When orthorhombic CaCuO2 (Cmmm) is calculated with r²SCAN+U, the bulk modulus B is 127 GPa. When CaCuO2 (P4/mmm) is measured, the bulk modulus is 96 GPa.

When orthorhombic BaLaAuS3 (Cmcm) is calculated with r²SCAN+rVV10, the net magnetization is 0.00 μ_B/atom.

We ran r²SCAN+rVV10 on triclinic Bi2O2(SO3) (P1) and found that its enthalpy of formation is -1.38 eV atom⁻¹.

We ran r²SCAN+rVV10 on tetragonal Y4BiTe3 (I4/mmm) and found that its mass density is 6.68 g cm⁻³, its energy relative to the most stable decomposition products is 18 meV/atom, its cohesive energy is 4.89 eV atom⁻¹ and its electronic density of states at the Fermi level N(E_F) is 0.51 per eV per atom.

We ran r2SCAN meta-GGA on half-Heusler LiCdAs (F-43m) and found that its bulk modulus B is 52 GPa.

We ran r2SCAN meta-GGA on the (101) surface of V2Cr2C3 (C2/m) and found that its specific surface energy is 1.95 J/m².

We ran r²SCAN with independent particles and HSE06's gap, at 193 nm on trigonal BaCa2MgSi2O8 (P-3) (gap: HSE06, wavelength: 193, thickness: 500) and found that its refractive index n at 193 nm (below the direct band gap) is 2.01 and its Δn at 193 nm (for hν < direct E_g) is 0.039.

We ran r2SCAN meta-GGA on the (110) surface plane of half-Heusler LiMgSb and found that its specific surface energy is 0.56 J/m².

We ran r²SCAN+rVV10 on triclinic Ge4Se3S (P-1) and found that its shear modulus G is 21 GPa and its Young modulus is 51 GPa.

When Al2V2O7 (C2/c) is calculated with r²SCAN+U, the average volume per atom is 11.4 A^3/atom.

When orthorhombic VCoSi (Pnma) is calculated with r2SCAN meta-GGA, the average volume per atom is 11.9 A^3/atom. When it is measured, the volume is 12.23 Å³/atom (293 K, diffraction).

When orthorhombic K2LiSb (Cmcm) is calculated with r²SCAN+rVV10, the enthalpy of formation is -0.61 eV atom⁻¹.

We ran r²SCAN+rVV10 on the (401) surface of InAsS3 (Cm) (remark: may be polar) and found that its specific surface energy is 0.43 J/m².

When tetragonal LiCu2AsS4 (I-42m) is calculated with r2SCAN meta-GGA, the net magnetization is 0.00 μ_B/atom.

We ran r²SCAN+U on MgCo2Mn2O8 (Imm2) and found that its net magnetization is 0.00 μ_B/atom.

When the (011) surface plane of orthorhombic SrInI3 (Cmcm) is calculated with r²SCAN+rVV10, the specific surface energy is 0.21 J/m².

When rhombohedral TeS2 (R-3m) is calculated with derived from diffusion Monte Carlo on cohesion (with LDA's fixed nodes) and from the RPA on formation and cohesion (on r²SCAN's orbitals), the RPA underestimate of E_coh is 0.07 eV atom⁻¹.

When monoclinic K2S2O7 (C2/c) is calculated with diffusion Monte Carlo on cohesion (with LDA's fixed nodes, against r²SCAN), the ΔE_coh (DMC − DFT) is -0.09 eV atom⁻¹.

We ran HSEsol on monoclinic PbZrO4 (P2/c) and found that its theoretical E_g (direct) is 3.76 eV, its mass density is 7.90 g cm⁻³ and its energy relative to the most stable decomposition products is 41 meV/atom.

When orthorhombic WMoO4 (Cmmm) is calculated with derived from the RPA on the spins' coupling (on r²SCAN+U's orbitals), the RPA stabilisation of the most favourable antiparallel state with respect to the ferromagnet is -6.1 meV per magnetic atom.

When tetragonal ErCr4Al8 (I4/mmm) is calculated with r2SCAN meta-GGA (remark: 4f moments left out), the maximum local magnetic moment is 2.87 Bohr magnetons, the μ_0M_s is 0.00 T, the absolute DOS spin polarization at E_F is 0.00 % and the energy by which FM order is favored over the best competing order is -405 meV per magnetic atom.

When cubic LuCo2 (Fd-3m) is calculated with DFT-LDA, the mass density is 12.29 g cm⁻³, the energy relative to the most stable decomposition products is -65 meV/atom and the electronic density of states at the Fermi level N(E_F) is 0.93 per eV per atom.

When the (100) surface plane of C38-type MnAlGe is calculated with r2SCAN meta-GGA, the specific surface energy is 1.30 J/m².

When tetragonal Ga2IrO6 (P42/mnm) is calculated with r2SCAN meta-GGA, the average volume per atom is 10.2 A^3/atom.